Calculated properties

Q: What does HSE06+D3(BJ) give for C8H14O4 [P1] ((010) in-plane biaxial strain of +0.5%)?
A: The calculated minimum direct energy gap is 6.901 eV and the harmonic average of the effective mass of holes over crystal directions is 3.001 m_0.

Task: estimate the PBEsol result for RuPdSb [F-43m].
Answer: electronic DOS in a window of about ±0.2 eV centered on the Fermi energy 0.554 states/eV per atom, average electron speed at the Fermi level 5.408 10⁵ m/s, G_VRH 53.84 GPa, Hill Young's modulus E_H 145.9 GPa, C11 236.0 GPa and C12 132.9 GPa

Q: What does r²SCAN give for RbGaHf2O6 (rubidium gallium hafnium oxide) [P4/mmm] ((110) in-plane biaxial strain of +1.5%) (remark: doubtful: two programs disagree under PBEsol)?
A: The strain energy E_s is 6.258 meV/atom.

Task: estimate the PET-MAD-S 1.6 (machine-learned potential) result for intermetallic MoRu8 [I4/mmm].
Answer: cell volume per atom 13.8 Å³ per atom

Task: estimate the HSE06+D3 result for n-decane (C10H22) (pressurized to 0.5 GPa) (remark: doubtful).
Answer: harmonic average of the effective mass of holes over crystal directions 2.483 m_0

Task: estimate the MACE-MPA-0 (machine-learned potential) result for YCuAl4Ge2 (yttrium copper aluminum germanide) [R-3m].
Answer: cell volume per atom 19.1 Å³ per atom

Task: estimate the r2SCAN+rVV10 result for intermetallic La2Co2Sn [R-3m].
Answer: formation energy -0.05 eV per atom

Task: estimate the LAK result for ordered Sc0.8Al0.2N [I4/m] (remark: doubtful: it includes the strain energy of another functional's geometry).
Answer: formation energy -1.86 eV per atom

Task: estimate the HSEsol result for Ti6C3S2 [C2/m].
Answer: cell volume per atom 12.7 Å³ per atom

Task: estimate the PET-OMAD-S+D3(BJ) (machine-learned potential) result for C5H6O2 [P2_1/c] (pressurized to 4.5 GPa) (remark: without LO-TO splitting).
Answer: highest phonon wavenumber at q = 0 (without LO–TO splitting) 3154 cm⁻¹

Task: estimate the r²SCAN result for LaInTeSe [Pm].
Answer: formation energy -1.44 eV per atom

Task: estimate the r²SCAN result for ordered Cd0.8Mg0.2Se0.1S0.1Te0.8 [P1] (pressurized to 1.5 GPa).
Answer: harmonic average of the effective mass of holes over crystal directions 0.280 m_0

Q: What does HSE06 give for CsCuAs (cesium copper arsenide) [C2/m]?
A: The calculated E_g is 0.00 eV.

Q: What does PET-OMat-S (machine-learned potential) give for Ru2Co5Ni [I4/mmm]?
A: The cell volume per atom is 11.6 Å³ per atom.

Q: What does PET-MAD-S 1.6 (machine-learned potential) give for ordered Sc1.5In0.5BN3 [Amm2]?
A: The formation energy is -0.73 eV per atom.

Task: estimate the r2SCAN+SOC result for fergusonite LuNbO4 [C2/c] (-1% uniaxial strain along [010]).
Answer: calculated E_g 4.06 eV

Task: estimate the PBEsol result for intermetallic CoAu3 [Pm-3m] (in the unit cell of CoPt3).
Answer: electronic DOS in a window of about ±0.2 eV centered on the Fermi energy 1.408 states/eV per atom, average electron speed at the Fermi level 2.202 10⁵ m/s and largest on-site spin moment 1.428 Bohr magnetons

Task: estimate the SCAN result for PbMgS2 (lead magnesium sulfide) [I-42d] (remark: doubtful: it includes the strain energy of another functional's geometry).
Answer: formation energy -1.00 eV per atom

Task: estimate the PET-OMat-S (machine-learned potential) result for intermetallic VCuIn2 [P4/mmm].
Answer: lowest zone-center optical phonon frequency (negative if imaginary) 92.28 cm⁻¹

Task: estimate the LDA result for PdAu3Ga6 [P3m1].
Answer: electronic DOS in a window of about ±0.2 eV centered on the Fermi energy 0.320 states/eV per atom

Task: estimate the SCAN+rVV10 result for CuO2F [C222_1].
Answer: cell volume per atom 10.1 Å³ per atom

Q: What does PET-MAD-S 1.6 (machine-learned potential) give for ordered InTa0.5Nb0.5O4 [P2] ((010) in-plane biaxial strain of +2.4%, no out-of-plane cell relaxation)?
A: The strain energy E_s is 17.61 meV/atom and the average in-plane stress (σ_xx + σ_yy)/2 (tensile > 0) is 9.308 GPa.

Task: estimate the PBEsol result for fcc Ni ((110) in-plane biaxial strain of +1%).
Answer: local orbital moment on the most magnetic species 0.046 Bohr magnetons, strain energy E_s 2.611 meV/atom and average in-plane stress (σ_xx + σ_yy)/2 (tensile > 0) 4.172 GPa

Q: What does vdW-DF2 give for Rb2AgNbO4 (rubidium silver niobium oxide) [I-42m]?
A: The harmonic average of the effective mass of holes over crystal directions is 2.207 m_0.

In the lab, MoO2 (P42/mnm) shows a volume of 11.02 Å³/atom (diffraction).
Task: estimate the PBEsol result for rutile MoO2 [P42/mnm].
Answer: cell volume per atom 11.2 Å³ per atom

Experimentally, unstrained Pt3In2 (hexagonal Pt3Tl2 type, P63/mmc) has a = 5.576, c = 13.692 Å (300 K, x-ray powder diffraction).
Task: estimate the r²SCAN result for Pt3In2 [P63/mmc] (-2% uniaxial strain along [1-100]).
Answer: a 5.546 Å, c-axis length 13.92 Å, theoretical density 14.40 g/cc, average nearest-neighbor distance ⟨d_NN⟩ 2.743 Å, shortest In–neighbor distance in the first coordination shell 2.734 Å and maximum first-shell In–neighbour separation r_max 2.906 Å

Task: estimate the GFN1-xTB (tight binding) result for Ti3S4SeTe [P3m1] (pressurized to 2 GPa) (remark: doubtful: it relaxed to a cell whose proportions differ from the given one's by over 8%).
Answer: cell volume per atom 17.2 Å³ per atom

Q: What does PBEsol give for GaB2NSb2 [P3m1]?
A: The cell volume per atom is 16.0 Å³ per atom.

Task: estimate the r²SCAN result for Pb3Be4S3Te4 [R3m].
Answer: cell volume per atom 26.7 Å³ per atom

Q: What does PBEsol give for ordered LiSn0.5Ge0.5Te2 [Cm]?
A: The theoretical density is 5.122 g/cc, the average nearest-neighbor distance ⟨d_NN⟩ is 2.679 Å, the a is 8.485 Å, the b lattice parameter is 10.37 Å, the c-axis length is 6.680 Å and the cell angle beta (conventional cell) is 127.9 deg.

Q: What does r²SCAN give for NiAs-type NbS (pressurized to 2.5 GPa)?
A: The relative change in volume ΔV/V_0 is -1.308 %.

Q: What does PBEsol give for NbCo2Al [P4/mmm]?
A: The C13 is 159.7 GPa, the C33 is 316.9 GPa, the C44 is 124.8 GPa, the VRH Poisson's ratio is 0.295, the longitudinal wave speed c_L in a polycrystal is 6.603 km/s and the polycrystalline transverse sound velocity is 3.563 km/s.